Simulation summary

At the r2SCANh level, GaTi₈Nb₈Sb₇O₄₈ [P1] shows a calculated energy band gap of 3.29 eV.
According to r2SCAN0, Ca₂₆CdO₂₇ [Fm3̄m] has a calculated energy band gap of 6.56 eV.
According to HSE06, CdZn₂S₃ [Cc] has a calculated energy band gap of 2.83 eV.
According to r2SCAN, In₂TeS₄ [Pmma] has a calculated energy band gap of 0.73 eV.
At the DD-RSH-CAM with spin-orbit coupling level, ordered W₀.₈₇₅Mo₀.₁₂₅Se₂ [P6̄m2] shows a calculated energy band gap of 1.39 eV.
At the r2SCAN+rVV10 level, SrPdBi₂ [Immm] shows a calculated energy band gap of 0.00 eV.
At the r2SCAN0 level, Sr26CaO27 [Fm-3m] shows a calculated energy band gap of 5.86 eV.
According to r2SCAN, HfPd4Au4 [I4/mmm] has a calculated energy band gap of 0.00 eV.
According to HSE06, Na6BeO4 [P63mc] has a calculated energy band gap of 3.68 eV.
According to HSE06, Li₂HfN₂ [P3̄m1] has a calculated energy band gap of 2.93 eV.
According to r2SCAN+rVV10, Rb₂USi₄O₁₂ [P1̄] has a calculated energy band gap of 2.86 eV.
At the HSE06 level, orthorhombic strontium metaplumbate [Pnma] shows a calculated energy band gap of 1.42 eV. When it is measured, the band gap is 1.76 eV (optical).
According to HSE06, AlNbO₃ [R3̄] has a calculated energy band gap of 0.76 eV.
At the HSE06 level, X2-Lu2SiO5 [C2/c] shows a calculated energy band gap of 6.32 eV. As measured, it has an optical gap of 6.6 eV (8 K).
According to r2SCAN+rVV10, bismuth orthoniobate [I4₁/a] has a calculated energy band gap of 3.17 eV. Experiment gives BiNbO4 (phase not stated) a band gap of 2.6 eV.
At the HSE06 level, Ag₂SnTe₃ [Cc] shows a calculated energy band gap of 0.30 eV. Experimentally, Ag2SnTe3 (phase not stated) has a band gap of 0.08 eV (electrical).
According to HSE06, ordered BaZr₀.₂₅Ti₀.₇₅O₃ [I4mm] has a calculated energy band gap of 3.54 eV.
At the r2SCAN+rVV10 level, ordered CdTe₀.₈S₀.₂ [Imm2] shows a calculated energy band gap of 0.95 eV.
According to HSE06, SrAu2SiSe4 [C2221] has a calculated energy band gap of 1.34 eV.
At the HSE06 level, Hf₃SnO₈ [P1̄] shows a calculated energy band gap of 5.03 eV.
At the DD-RSH-CAM with spin-orbit coupling level, Sr3Ga2P4 [C2/c] shows a calculated energy band gap of 1.92 eV.
According to HSE06, orthorhombic lanthanum yttriate has a calculated energy band gap of 6.31 eV.
At the HSE06 level, kesterite-type Ag₂ZnGeS₄ shows a calculated energy band gap of 2.16 eV. Measurements on Ag2ZnGeS4 (tetragonal, I-42m) find a band gap of 2.5 eV.
At the HSE06 level, La₄Ti₅Te₃O₂₄ [P1] shows a calculated energy band gap of 3.26 eV.